{"compound": "monoclinic Mg1 O3 Si1", "space_group": "No. 12", "system": "(100)-oriented surface, 18.5-Å-thick slab", "method": "HSE06@PBE", "calculated Eg (direct) [eV]": 6.578, "measured": "bulk Mg1 O3 Si1 (enstatite, Pbca): band gap = 8.8 eV (300 K, normal-incidence specular reflectance)"}
{"compound": "monoclinic Mg6 S2 Se3 Te1", "space_group": "No. 6", "method": "MACE-MPA-0 (machine-learned potential)", "modulus of rigidity (Hill average) [GPa]": 16.99, "Young's modulus (Voigt–Reuss–Hill average) [GPa]": 45.58, "maximum phonon frequency at Γ (simulation cell) [cm⁻¹]": 330.4, "Hill-averaged Poisson ratio": 0.341, "isotropic aggregate VP [km/s]": 4.894, "transverse acoustic velocity vT in polycrystalline form [km/s]": 2.403}
{"compound": "cubic Cd3 O4 Zn1", "space_group": "No. 215", "method": "HSEsol", "calculated electronic band gap [eV]": 1.10, "measured": "Cd3 O4 Zn1 (alloy, Fm-3m): optical gap = 2.8 eV"}
{"compound": "rutile HfO2", "system": "(001)-oriented surface, 4.8-Å-thick slab", "method": "DFT (PBE)", "electron affinity (EA) [eV]": 2.06, "measured": "HfO2 (phase not stated): electron affinity = 2.5 eV"}
{"compound": "tetragonal C1 N2 Nb4", "space_group": "No. 119", "system": "(100)-oriented surface, 4.4-Å-thick slab", "method": "DFT (PBE)", "work function Φ [eV]": 3.00}
{"compound": "W4Se5Te3", "space_group": "P3m1", "system": "I substituting for Se (site 3 of 5), 20% I", "method": "PBE+D3(BJ)", "lattice parameter a [angstrom]": 3.374, "lattice parameter c [angstrom]": 26.99, "average distance from the dopant site to its 3 nearest neighbors [angstrom]": 2.839, "relative change in mean atomic volume [%]": 3.501}
{"compound": "rhombohedral Ge1 S1 Sn1 Te1", "space_group": "No. 160", "system": "(11-20)-oriented surface, 8.2-Å-thick slab", "method": "DFT-LDA", "remark": "doubtful: it includes the strain energy of another functional's geometry", "surface energy γ [J m-2]": 0.37}
{"compound": "tetragonal Ga6 Ta1 Y1", "space_group": "No. 107", "system": "(100)-oriented surface, 8.0-Å-thick slab", "method": "PET-MAD-S 1.6 (machine-learned potential)", "remark": "doubtful: the cells may differ in a second way, such as a distortion that only some of them made, so their differences needn't come from the stated change", "surface energy γ [J m-2]": 1.21}
{"compound": "monoclinic Si2 Sn1", "space_group": "No. 12", "system": "(100)-oriented surface, 18.5 Å thick hydrogen-passivated film", "method": "HSE06 hybrid DFT", "electron affinity (EA) [eV]": 3.64}
{"compound": "monoclinic Mo1 S4 W1", "space_group": "No. 8", "system": "two-dimensional crystal, 2 layers thick", "method": "PBE+D3(BJ)", "calculated Eg (direct) [eV]": 1.685, "measured": "bulk Mo1 S4 W1 (alloy, P63/mmc): smallest direct gap = 1.92 eV (80 K, reflectance)"}
{"compound": "rhombohedral Al4 Ga1 P5", "space_group": "No. 160", "system": "(11-20)-oriented surface, 7.8-Å-thick slab", "method": "PET-OMAD-S (machine-learned potential)", "surface energy γ [J m-2]": 0.99}
{"compound": "trigonal Pt1 Se1 Te1", "space_group": "No. 156", "system": "(11-20)-oriented surface, 3.9-Å-thick slab", "method": "PET-OMat-S (machine-learned potential)", "surface energy γ [J m-2]": 0.47}